Computed values

orthorhombic AuMoPtTa in Pmmm, orthorhombic; DFT (r2SCAN); volume: 16.1 Å³ per atom
greenockite (cadmium sulfide), -2% uniaxial strain along [0001]; PET-OMat-S (machine-learned potential); volume: 26.0 Å³ per atom [measured: unstrained CdS (P63mc): volume 25.12 Å³/atom (diffraction)]